Simulation summary

Calculations on Bi2InN3 (P-3m1) with DFT-r2SCAN yield a volume of 15.4 Å³ per atom. Calculations on Mn2AuZn (P4/mmm) (+1.5% uniaxial strain along [110]) with DFT-PBE (remark: not the ground state) yield a volume of 15.5 Å³ per atom. With PET-MAD-S 1.6 (machine-learned potential), we obtain for TaSiC₂ (#156) (at 1.5 GPa) a volume of 12.2 Å³ per atom. Calculations on SnTiO₄ (#31) with SevenNet-l3i5 (machine-learned potential) yield a volume of 11.7 Å³ per atom. Calculations on FeCoNi₆ (#123) with MACE-MPA-0 (machine-learned potential) yield a volume of 11.1 Å³ per atom. Calculations on SnSi₆C₇ (#160) (under uniaxial strain of +1.5% in the [11̄00] direction) with DFT-PBEsol yield a volume of 11.2 Å³ per atom. Calculations on Cs₂SiSe₄ (#12) with PBE+D3(BJ) yield a volume of 35.2 Å³ per atom. In the lab, Cs2SiSe4 (C2/m) shows a volume of 35.12 Å³/atom (298 K, diffraction). Calculations on NbMo (#65) with revPBE yield a volume of 17.1 Å³ per atom. With PET-OMat-S (machine-learned potential), we obtain for ordered W₀.₅Mo₀.₅O₃ (#25) (+2.4% (001) biaxial strain) a volume of 14.8 Å³ per atom. With PBE+D3(BJ), we obtain for ordered W₀.₅Mo₀.₅S₂ (#6) (-2.4% (001) biaxial strain) a volume of 17.2 Å³ per atom. Calculations on ordered Sc₀.₄Ga₀.₄Al₀.₂N (#166) with MACE-MPA-0 (machine-learned potential) yield a volume of 10.2 Å³ per atom. With rSCAN, we obtain for PbSn₄Te₅ (#139) a volume of 32.9 Å³ per atom. With PET-OMat-S (machine-learned potential), we obtain for Gd₃InN (#221) a volume of 23.4 Å³ per atom. When it is measured, the volume is 23.00 Å³/atom (diffraction). Calculations on WMoSb2I2 (P-6m2) with rev-vdW-DF2 yield a volume of 24.0 Å³ per atom. With MACE-MPA-0 (machine-learned potential), we obtain for TiWNi₄ (#12) (+2% (010) biaxial strain) a volume of 12.7 Å³ per atom. With DFT-PBEsol, we obtain for In₇N₂P₃As₂ (#8) a volume of 22.7 Å³ per atom. With DFT-PBEsol, we obtain for Sr₂InTaO₆ (#87) a volume of 13.4 Å³ per atom. Measurements on Sr2InTaO6 (I4/m) find a volume of 13.68 Å³/atom (diffraction). With LAK, we obtain for LuYAl₂O₆ (#123) (at 3 GPa) a volume of 9.9 Å³ per atom. With DFT-PBEsol, we obtain for Co3NiSi8 (Pm-3m) a volume of 12.6 Å³ per atom. Calculations on MgCdZn2S4 (P3m1) (P3m1 order with 10% unlike pairs) with DFT-PBEsol yield a volume of 21.4 Å³ per atom. Calculations on NiSi₂ (#225) (+1.2% (001) biaxial strain) with MACE-MPA-0 (machine-learned potential) yield a volume of 13.6 Å³ per atom. Experiment gives unstrained NiSi2 (Fm-3m) a volume of 13.17 Å³/atom (diffraction). Calculations on Ga2InN3 (P-3m1) with DFT (LDA) yield a volume of 10.2 Å³ per atom. Calculations on AlB2-type VB₂ (#191) with MACE-MPA-0 (machine-learned potential) yield a volume of 7.8 Å³ per atom. In experiments on VB2 (P6/mmm), the volume is 7.82 Å³/atom (diffraction). With MEAM (force field), we obtain for hcp Li a volume of 21.3 Å³ per atom. When it is measured, the volume is 21.34 Å³/atom (78 K, diffraction). Calculations on rocksalt BaS (#225) (under uniaxial strain of +2% in the [110] direction) with PW91 yield a volume of 33.8 Å³ per atom. Experimentally, unstrained BaS (Fm-3m) has a volume of 32.58 Å³/atom (diffraction). With DFT-PBE, we obtain for MnVO4 (Cmmm) (+2% biaxial strain in the (001) plane) a volume of 10.0 Å³ per atom. With PBEsol+D3, we obtain for KCl (#194) a volume of 36.6 Å³ per atom. In the lab, KCl (Fm-3m) shows a volume of 31.08 Å³/atom (298 K, diffraction). Calculations on CSi₇ (#115) with GFN1-xTB (tight binding) yield a volume of 18.8 Å³ per atom. Calculations on L11 NiCu with WC yield a volume of 10.8 Å³ per atom. Calculations on ordered PbSe₀.₅Te₀.₅ (#166) with vdW-DF-cx yield a volume of 31.5 Å³ per atom. Calculations on Sr2AlBiO6 (Fm-3m) with DFT-PBEsol yield a volume of 12.5 Å³ per atom. Calculations on Fe (#139) with PET-OMat-S (machine-learned potential) (remark: doubtful) yield a volume of 10.3 Å³ per atom. As measured, Fe (Im-3m) has a volume of 11.84 Å³/atom (diffraction).